La2AgZn3 in No. 187 by GGA-PBEsol -> D_calc 7.306 g cm⁻³, ⟨dNN⟩ 2.854 Å, a 4.635 Å, lattice constant c 7.107 Å, mean distance between the Zn site and its first-shell neighbors 2.989 Å
GaSiIO6 in No. 149 by r²SCAN -> D_calc 5.911 g cm⁻³, ⟨dNN⟩ 1.878 Å, a 4.980 Å, lattice constant c 4.194 Å, average distance from the Si site to its 6 nearest neighbors 1.828 Å
InAl4BP6 in No. 156 by r²SCAN -> D_calc 2.909 g cm⁻³, ⟨dNN⟩ 2.290 Å, a 3.827 Å, lattice constant c 18.88 Å, mean distance between the P site and its first-shell neighbors 2.337 Å
Cd2TiSe2S2 in Fmm2 by r²SCAN -> D_calc 4.270 g cm⁻³, ⟨dNN⟩ 2.386 Å, a 8.304 Å, b lattice parameter 8.538 Å, lattice constant c 10.85 Å, average distance from the Ti site to its 4 nearest neighbors 2.335 Å
La2Al3Sn in Pmm2 by r²SCAN -> D_calc 5.029 g cm⁻³, ⟨dNN⟩ 2.839 Å, a 4.488 Å, b lattice parameter 4.500 Å, lattice constant c 7.806 Å, average distance from the Sn site to its 3 nearest neighbors 2.661 Å
ScBr2Cl in P1 by r²SCAN+D3(BJ) -> D_calc 3.449 g cm⁻³, ⟨dNN⟩ 2.568 Å, a 6.521 Å, b lattice parameter 6.582 Å, lattice constant c 7.260 Å, average distance from Br to its 2 nearest neighbors 2.642 Å
Rb2ScInIBr5 in No. 1 by r²SCAN -> D_calc 3.747 g cm⁻³, ⟨dNN⟩ 2.900 Å, a 7.670 Å, b lattice parameter 7.785 Å, lattice constant c 8.263 Å, average distance from I to the nearest atom 3.006 Å
TiNi4Au in No. 216 by r²SCAN -> D_calc 10.86 g cm⁻³, ⟨dNN⟩ 2.484 Å, a 6.644 Å, average distance from the Ti site to its 16 nearest neighbors 2.785 Å
W3Ga in Pm-3n by r²SCAN -> D_calc 16.79 g cm⁻³, ⟨dNN⟩ 2.559 Å, a 4.972 Å, average distance from the Ga site to its 12 nearest neighbors 2.779 Å
Ca3Ag in No. 221 by GGA-PBEsol -> D_calc 3.098 g cm⁻³, ⟨dNN⟩ 3.509 Å, a 4.963 Å, average distance from the Ag site to its 12 nearest neighbors 3.509 Å
Ag3In2GaO6 in No. 12 by HSE -> D_calc 7.200 g cm⁻³, ⟨dNN⟩ 2.059 Å, a 5.531 Å, b lattice parameter 9.586 Å, lattice constant c 6.521 Å, angle between the a and c axes of the conventional cell 106.4 deg
CsCl-type YCd by r²SCAN -> D_calc 6.405 g cm⁻³, ⟨dNN⟩ 3.236 Å, a 3.737 Å, average distance from the Cd site to its 8 nearest neighbors 3.236 Å [measured: a = 3.719 Å (CsCl type, 298 K)]
NaBi2 in Fd-3m by r²SCAN -> D_calc 7.108 g cm⁻³, ⟨dNN⟩ 3.506 Å, a 9.376 Å, average distance from the Na site to its 16 nearest neighbors 3.930 Å
PdPt3Ag2Ga2 in No. 107 by r²SCAN -> D_calc 14.16 g cm⁻³, ⟨dNN⟩ 2.663 Å, a 4.106 Å, lattice constant c 14.56 Å, average distance from Pt to its 13 nearest neighbors 2.831 Å, average distance from Pd to its 13 nearest neighbors 2.827 Å
ordered Mg0.75Zn0.25Se0.75Te0.25 in No. 8 by HSE -> D_calc 3.837 g cm⁻³, ⟨dNN⟩ 2.554 Å, a 15.71 Å, b lattice parameter 4.251 Å, lattice constant c 7.384 Å, angle between the a and c axes of the conventional cell 118.0 deg
AgZnBiO4 in I-4 by r²SCAN -> D_calc 6.466 g cm⁻³, ⟨dNN⟩ 2.005 Å, a 5.459 Å, lattice constant c 7.689 Å, average distance from the Bi site to its 4 nearest neighbors 2.030 Å
ordered Na0.5Li1.5SrTe2 in No. 8 by r²SCAN -> D_calc 3.985 g cm⁻³, ⟨dNN⟩ 2.963 Å, a 17.62 Å, b lattice parameter 4.742 Å, lattice constant c 8.226 Å, angle between the a and c axes of the conventional cell 117.8 deg
In2CuAg in No. 6 by GGA-PBEsol -> D_calc 8.774 g cm⁻³, ⟨dNN⟩ 2.758 Å, angle between the a and c axes of the conventional cell 101.0 deg, average distance from the Ag site to its 13 nearest neighbors 2.932 Å
Ba2NiZnAs2 in No. 187 by r²SCAN -> D_calc 5.968 g cm⁻³, ⟨dNN⟩ 2.732 Å, a 4.241 Å, lattice constant c 9.800 Å, average distance from the Zn site to its 3 nearest neighbors 2.448 Å
Au3Sn2In in P-6m2 by GGA-PBEsol -> D_calc 11.96 g cm⁻³, ⟨dNN⟩ 2.888 Å, a 3.264 Å, lattice constant c 14.19 Å, average distance from the Sn site to its 12 nearest neighbors 3.208 Å
In4SiO8 in No. 12 by r²SCAN -> D_calc 6.063 g cm⁻³, ⟨dNN⟩ 1.963 Å, b lattice parameter 3.185 Å, lattice constant c 10.08 Å, angle between the a and c axes of the conventional cell 127.4 deg, average distance from the Si site to its 6 nearest neighbors 1.883 Å
AgHgBi2As2 in No. 6 by GGA-PBEsol -> D_calc 9.906 g cm⁻³, ⟨dNN⟩ 2.781 Å, a 5.142 Å, b lattice parameter 4.056 Å, lattice constant c 7.042 Å, angle between the a and c axes of the conventional cell 90.28 deg
ZnCdHgO3 in P1 by GGA-PBEsol -> D_calc 7.950 g cm⁻³, ⟨dNN⟩ 2.042 Å, a 5.905 Å, b lattice parameter 5.987 Å, lattice constant c 6.079 Å, average distance from Cd to its 4 nearest neighbors 2.188 Å
CaInO6I in P312 by r²SCAN -> D_calc 5.114 g cm⁻³, ⟨dNN⟩ 1.975 Å, a 5.357 Å, lattice constant c 4.937 Å, average distance from the Ca site to its 6 nearest neighbors 2.402 Å
La3AlO in No. 221 by r²SCAN -> D_calc 5.967 g cm⁻³, ⟨dNN⟩ 2.728 Å, a 5.039 Å, average distance from the Al site to its 12 nearest neighbors 3.563 Å [measured: a = 5.032 Å (X-ray powder diffraction)]
ZnHfO3 in No. 148 by r²SCAN -> D_calc 8.406 g cm⁻³, ⟨dNN⟩ 2.032 Å, a 5.334 Å, lattice constant c 14.04 Å, average distance from Hf to its 6 nearest neighbors 2.094 Å
Ti3Cu2Zn in No. 123 by r²SCAN -> D_calc 6.313 g cm⁻³, ⟨dNN⟩ 2.658 Å, a 3.053 Å, lattice constant c 9.485 Å, mean distance between the Ti site and its first-shell neighbors 2.819 Å
VFe2 in No. 139 by r²SCAN (remark: doubtful) -> D_calc 7.330 g cm⁻³, ⟨dNN⟩ 2.518 Å, a 2.942 Å, lattice constant c 8.516 Å, average distance from the Fe site to its 8 nearest neighbors 2.518 Å
TiSi4C5 in No. 156 by r²SCAN -> D_calc 3.363 g cm⁻³, ⟨dNN⟩ 1.899 Å, a 3.125 Å, lattice constant c 12.86 Å, average distance from the Ti site to its 4 nearest neighbors 1.996 Å
ZnIn2Te2Se2 in No. 5 by HSE -> D_calc 5.382 g cm⁻³, ⟨dNN⟩ 2.589 Å, a 8.393 Å, b lattice parameter 12.01 Å, lattice constant c 6.032 Å, angle between the a and c axes of the conventional cell 134.0 deg
AlP in P42/mnm by r²SCAN -> D_calc 2.247 g cm⁻³, ⟨dNN⟩ 2.352 Å, a 6.634 Å, lattice constant c 3.894 Å, average distance from the P site to its 4 nearest neighbors 2.369 Å [measured: AlP (cubic, F-43m): density = 2.4 g/cm³ (300 K)]
TiPt2Se3Te3 in No. 156 by r²SCAN+D3(BJ) -> D_calc 8.258 g cm⁻³, ⟨dNN⟩ 2.623 Å, a 3.802 Å, lattice constant c 16.99 Å, average distance from the Ti site to its 6 nearest neighbors 2.765 Å